{"compound": "LaAlTa₂O₈", "space_group": "C2", "system": "(100) biaxial strain, ε = +1%", "method": "HSE06 hybrid DFT", "theoretical smallest direct gap [eV]": 5.034}
{"compound": "ZnO", "space_group": "P42/mnm", "system": "-2.25% uniaxial strain along [100], other dimensions held", "method": "HSE06@PBE", "theoretical smallest direct gap [eV]": 2.644, "observed": "unstrained ZnO (P63mc): band gap = 3.37 eV (powder, 10 K, photoluminescence)"}
{"compound": "Cd₂HgF₆", "space_group": "P3̄m1", "system": "(0001)-plane biaxial strain: +3%, cell clamped out of plane", "method": "DFT (PBEsol)", "theoretical smallest direct gap [eV]": 1.930}
{"compound": "MoWO₆", "space_group": "Amm2", "system": "(001) biaxial strain, ε = -0.8%", "method": "DFT-LDA", "theoretical smallest direct gap [eV]": 1.452}
{"compound": "Pt₃TeO₆", "space_group": "R3", "method": "B3LYP", "theoretical smallest direct gap [eV]": 0.747}
{"compound": "indium(II) sulfide", "space_group": "I4/mcm", "method": "r2SCAN meta-GGA", "theoretical smallest direct gap [eV]": 0.495, "observed": "InS (β, orthorhombic): smallest direct gap = 2.58 eV"}
{"compound": "SrPbHfTiO₆", "space_group": "Pmmm", "system": "(001) biaxial strain, ε = +1.5%", "method": "DFT (PBEsol)", "theoretical smallest direct gap [eV]": 2.305}
{"compound": "Ge₃SSeTe", "space_group": "Cm", "system": "+0.8% uniaxial strain parallel to [001]", "method": "HSE06@PBE", "theoretical smallest direct gap [eV]": 0.223}